Calculated properties

We ran GGA-PBE on InAlO₃ (space group R3c) and found that its shear modulus (Hill average) is 94.38 GPa, its Young's modulus (Hill average) is 238.4 GPa, its elastic constant C11 is 351.5 GPa, its elastic constant C12 is 142.9 GPa and its elastic constant C13 is 81.36 GPa. We ran LDA on GaAlPSb (space group Pmm2) and found that its shear modulus (Hill average) is 40.61 GPa, its Young's modulus (Hill average) is 102.0 GPa, its Poisson's ratio (Hill average) is 0.256, its Vickers hardness (empirical estimate) is 6.132 GPa and its longitudinal speed of sound in a polycrystal is 5.322 km/s. We ran r²SCAN on NaMgSb (space group P4/nmm) and found that its shear modulus (Hill average) is 17.86 GPa, its Young's modulus (Hill average) is 44.56 GPa, its elastic constant C11 is 68.84 GPa, its elastic constant C12 is 4.91 GPa and its elastic constant C13 is 15.68 GPa. When YbNi2SiGe (space group I4mm) is calculated with PET-OMat-S (machine-learned potential), the shear modulus (Hill average) is 52.73 GPa, the Young's modulus (Hill average) is 139.3 GPa, the elastic constant C11 is 198.0 GPa, the elastic constant C12 is 67.07 GPa, the elastic constant C13 is 110.5 GPa and the elastic constant C33 is 208.8 GPa. We ran MACE-MPA-0 (machine-learned potential) on Ba2PbTiO6 (space group P4/mmm) and found that its shear modulus (Hill average) is 69.62 GPa, its Young's modulus (Hill average) is 175.7 GPa, its elastic constant C11 is 218.3 GPa, its elastic constant C12 is 74.50 GPa, its elastic constant C13 is 74.49 GPa and its elastic constant C33 is 225.0 GPa. We ran PET-MAD-S 1.6 (machine-learned potential) on Sc₄Ga₃AlN₈ (space group P4̄) and found that its shear modulus (Hill average) is 62.54 GPa, its Young's modulus (Hill average) is 166.3 GPa, its elastic constant C11 is 213.2 GPa, its elastic constant C12 is 139.4 GPa, its elastic constant C13 is 138.7 GPa and its elastic constant C33 is 208.1 GPa. When calcium stannate (space group Pm3̄m) (lattice parameters set to PbSnO₃ values) is calculated with GGA-PBE, the shear modulus (Hill average) is 74.30 GPa, the Young's modulus (Hill average) is 184.7 GPa, the elastic constant C11 is 238.0 GPa, the elastic constant C12 is 60.35 GPa and the elastic constant C44 is 65.94 GPa. As measured, unstrained CaSnO3 (Pnma) has a shear modulus of 89.3 GPa (powder, ultrasonic interferometry). When B3 silver bromide is calculated with GFN1-xTB (tight binding), the shear modulus (Hill average) is 5.60 GPa, the Young's modulus (Hill average) is 16.00 GPa, the energy relative to the rocksalt structure is -71.60 meV/atom, the Poisson's ratio (Hill average) is 0.429, the longitudinal speed of sound in a polycrystal is 3.022 km/s and the transverse speed of sound in a polycrystal is 1.066 km/s. In experiments on AgBr (Fm-3m), the Young's modulus is 24.7 GPa, the Poisson's ratio is 0.401 (treated as isotropic solid) and the longitudinal speed of sound is 2.9 km/s. In experiments on AgBr (rocksalt, Fm-3m), the shear modulus is 9 GPa. We ran MACE-MPA-0+D3(BJ) (machine-learned potential) on ZnMgBr₂I₂ (space group Pmm2) and found that its shear modulus (Hill average) is 8.22 GPa, its Young's modulus (Hill average) is 20.79 GPa and its Poisson's ratio (Hill average) is 0.264. When InB₃N₄ (space group P4̄3m) is calculated with GFN1-xTB (tight binding), the shear modulus (Hill average) is 123.7 GPa, the Young's modulus (Hill average) is 318.4 GPa, the elastic constant C11 is 382.6 GPa, the elastic constant C12 is 182.5 GPa, the elastic constant C44 is 142.6 GPa and the Poisson's ratio (Hill average) is 0.287. We ran PET-OMat-S (machine-learned potential) on In₂GaAl₃N₆ (space group P3m1) and found that its shear modulus (Hill average) is 87.15 GPa, its Young's modulus (Hill average) is 220.6 GPa, its elastic constant C11 is 276.2 GPa, its elastic constant C12 is 97.42 GPa, its elastic constant C13 is 85.78 GPa and its elastic constant C33 is 323.6 GPa. When Al₄P₂AsSb (space group Cm) (lattice parameters set to Ga₄P₂AsSb values) is calculated with GFN1-xTB (tight binding), the shear modulus (Hill average) is 28.38 GPa, the Young's modulus (Hill average) is 69.75 GPa, the Poisson's ratio (Hill average) is 0.229, the longitudinal speed of sound in a polycrystal is 5.077 km/s, the transverse speed of sound in a polycrystal is 3.011 km/s and the elastic Debye temperature is 342.8 K. We ran Tersoff (force field) on Ge₉Si (space group R3m) and found that its shear modulus (Hill average) is 57.81 GPa, its Young's modulus (Hill average) is 139.0 GPa, its Poisson's ratio (Hill average) is 0.202, its Vickers hardness (empirical estimate) is 8.729 GPa, its longitudinal speed of sound in a polycrystal is 5.529 km/s and its transverse speed of sound in a polycrystal is 3.378 km/s. We ran MACE-MPA-0 (machine-learned potential) on AuGaO₂ (space group R3̄m) and found that its shear modulus (Hill average) is 48.36 GPa, its Young's modulus (Hill average) is 129.2 GPa, its elastic constant C11 is 180.6 GPa, its elastic constant C12 is 80.35 GPa, its elastic constant C13 is 90.22 GPa and its elastic constant C33 is 359.4 GPa. When MnAuAl₄ (space group I422) is calculated with SevenNet-0 (machine-learned potential) (remark: doubtful: it relaxed to a cell whose proportions differ from the given one's by over 8%), the shear modulus (Hill average) is 22.64 GPa, the Young's modulus (Hill average) is 63.12 GPa, the elastic constant C11 is 120.6 GPa, the elastic constant C12 is 93.83 GPa, the elastic constant C13 is 74.44 GPa and the elastic constant C33 is 168.3 GPa. When CeLaZn4 (space group Imm2) is calculated with MACE-MPA-0 (machine-learned potential), the shear modulus (Hill average) is 19.82 GPa and the Young's modulus (Hill average) is 52.26 GPa.